DFT results

## YNi2Si2 in I4/mmm, #139
r2SCAN+rVV10 results
volume: 15 Å³ per atom
lab value: volume 14.97 Å³/atom (diffraction)

## S in P3221, #154
r2SCAN+rVV10 results
total magnetic moment per atom: 0.0 μB per atom